DFT results

compound, space group, system, method, remark, result, measured
rhombohedral Al2PAs, R3m, (0001) plane strained biaxially by -0.5%, PBE0@PBE, -, computed band gap 2.65 eV, -
trigonal HfNb2CN2, P-3m1, -, MACE-MPA-0 (machine-learned potential), -, shear modulus (Hill average) 122.0 GPa; Young's modulus (Hill average) 317.8 GPa; elastic constant C11 420.8 GPa; elastic constant C12 185.7 GPa; elastic constant C13 202.6 GPa; elastic constant C33 386.8 GPa, -
monoclinic Fe2Ni5, C2/m, (001) plane strained biaxially by +1.5%, SevenNet-l3i5 (machine-learned potential), -, "energy relative to the unstrained cell 2.530 meV/atom; mean in-plane stress, positive in tension 2.375 GPa", -
orthorhombic GaAl4Sb5, Imm2, -, PBEsol, -, formation energy -0.11 eV/atom, -
cubic lead hafnate, Pm-3m, -, SevenNet-l3i5 (machine-learned potential), -, volume 14.4 Å³/atom, "PbHfO3 (Pbam): volume 14.10 Å³/atom (100 K, diffraction)"
CsRbCrF6, Cmcm, -, PBE+U, -, "computed gap between filled and empty bands at the mesh's k-points, which can be wider than the band gap (0 if under 0.1 eV) 1.94 eV", -
orthorhombic SiGe, Pmma, (010) plane strained biaxially by +3%, PBEsol, -, computed band gap 0.00 eV, "Si0.5Ge0.5 (alloy, amorphous): optical gap 1.45 eV (film, hydrogenated a-Si,Ge:H, about 50 at.% Ge, glow discharge, Tauc plot)"
CoPS4, -, isolated sheet, PBE, -, ionization potential 5.69 eV, -
rhombohedral Li4FeAl3O8, R-3m, -, PBE+U, -, largest spin moment on one atom 4.270 μB, -
CoPd3Si8, Cmmm, -, PBE, -, formation energy -0.27 eV/atom, -
tetragonal Al2NP, P-4m2, -, r2SCAN, -, electron effective mass 0.34 m_e, -
tetragonal NaAuRe2O8, I-4, at 6 GPa, r2SCAN, -, computed smallest direct gap 1.470 eV, -
cubic SrF2, Fm-3m, -, PBEsol, -, density 4.381 g/cm³; mean distance to the nearest neighbour 2.491 Å; lattice constant a 5.753 Å; mean distance from the Sr site to its 8 nearest neighbours 2.491 Å, "density 4.24 g/cm³ (theoretical full density), a = 5.8 Å (300 K)"
monoclinic BiVAs2Cl2, Pm, -, PBE, -, density of states within about 0.2 eV of the Fermi level 0.464 states/eV per atom; spin polarisation near the Fermi level 20.52 %; largest spin moment on one atom 2.179 μB, -
alpha-bismuth triborate, C2, "[001] axis strained by -2.4%, remaining dimensions unchanged", PET-OMAD-S (machine-learned potential), -, "energy relative to the unstrained cell 4.249 meV/atom; uniaxial stress, positive in tension -4.966 GPa", -
rhombohedral Fe2Co4InAl, R-3m, (0001) plane strained biaxially by +1.2%, LDA, -, magnetic moment 1.28 μB/atom, -
K2CaNI, P4/mmm, -, PBE, -, density 2.734 g/cm³; mean distance to the nearest neighbour 2.836 Å; lattice constant a 5.835 Å; lattice constant c 4.623 Å; mean distance from the K site to its 2 nearest neighbours 2.918 Å, -
tetragonal Sc5InN6, P4/mmm, -, PET-OMat-S+D3(BJ) (machine-learned potential), -, shear modulus (Hill average) 141.9 GPa; Young's modulus (Hill average) 343.4 GPa; elastic constant C11 405.7 GPa; elastic constant C12 85.70 GPa; elastic constant C13 108.6 GPa; elastic constant C33 359.6 GPa, -
tetragonal Tb2BiO2, I4/mmm, (100) plane strained biaxially by +1.5%, PBE, -, "density of states within about 0.2 eV of the Fermi level 1.731 states/eV per atom; spin polarisation near the Fermi level -92.68 %; largest spin moment on one atom 5.747 μB; mean in-plane stress, positive in tension 1.267 GPa", -
trigonal MgZn3O4, P3m1, (0001) plane strained biaxially by +2%, r2SCAN, -, strain normal to the (0001) plane -2.346 %, -
monoclinic TiIr2NiSi4, Pm, sheared by +1.12% between the [100] and [010] axes, revTPSS, -, density of states within about 0.2 eV of the Fermi level 0.552 states/eV per atom, -
B2 TiPt, Pm-3m, -, PBEsol, without LO-TO splitting, highest zone-center phonon 152 cm-1, -
gamma-copper(I) iodide, -, -, PBEsol, without LO-TO splitting, highest zone-center phonon 146 cm-1, "highest zone-centre phonon 133 cm⁻¹ (single crystal, 80 K, Raman)"
monoclinic LaVS4, P2/m, -, LDA, doubtful: it includes the strain energy of another functional's geometry, formation energy -1.30 eV/atom, -
monoclinic Rb2PbGeO4, C2, -, SevenNet-0+D3(BJ) (machine-learned potential), -, formation energy -1.57 eV/atom, -
BaSrFeBiO6, F-43m, at 6 GPa, PBEsol, not the ground state, magnetic moment 0.29 μB/atom, -
monoclinic Pb2RuSnO6, C2/m, -, PBEsol, -, mean distance from the Pb site to its 5 nearest neighbours 2.541 Å, -
cubic Cs2AgCoF6, Fm-3m, -, PBE, "doubtful: the average over energy may be far from the value at the Fermi level itself, and can even change the other way", density of states within about 0.2 eV of the Fermi level 0.975 states/eV per atom, -
orthorhombic InGaAlSb3, Imm2, sheared by +4.5% between the [010] and [100] axes, PET-OMat-S (machine-learned potential), -, energy relative to the unstrained cell 3.312 meV/atom; shear stress 0.719 GPa, -
cubic strontium titanate, Pm-3m, -2% axial strain in the [110] direction, PBEsol, -, electron effective mass 0.53 m_e, "SrTiO3 (Pm-3m): electron mass 1.8 mₑ (roughly, a density-of-states mass, at light doping, below 9 K, from the electronic specific heat, on Nb-doped single crystals)"
rhombohedral GeSi6, R3m, -, LDA, -, computed band gap 0.40 eV, -
monoclinic Sc4InAl3N8, C2/m, -0.5% axial strain in the [100] direction, PBE, -, longest distance from Al to its first shell of neighbours 2.287 Å; mean transverse strain 0.129 %, -